DFT results

Within PET-MAD-S 1.6 (machine-learned potential), HfWO4 [P21] (+3% biaxial strain in the (001) plane) is found to have a mean atomic volume of 11.3 Å^3/atom.
Within revPBE, BeCd2HgSe4 [Pm] is found to have a mean atomic volume of 27.2 Å^3/atom.
Within Stillinger-Weber (force field), Cd3S5Se3Zn5 [Cm] is found to have a mean atomic volume of 22.7 Å^3/atom.
Within DFT (PBEsol), Sn8STe7 [Pmmm] is found to have a mean atomic volume of 30.1 Å^3/atom.
Hg3S2Te [C2] (P1 order with 13% unlike pairs) was studied in PBE+D3(BJ), where its mean atomic volume equals 26.4 Å^3/atom.
Al4Pt [C2/m] (at 10 GPa) was studied in DFT-LDA, where its mean atomic volume equals 14.0 Å^3/atom.
Experiment gives Cu (Fm-3m) at ambient pressure a volume of 11.83 Å³/atom (diffraction). Within DFT (PBEsol), hcp copper (at 9 GPa) is found to have a mean atomic volume of 10.8 Å^3/atom.
CoCu2Ni [Pmm2] (-1% uniaxial strain along [100]) was studied in MACE-MPA-0 (machine-learned potential), where its mean atomic volume equals 11.4 Å^3/atom.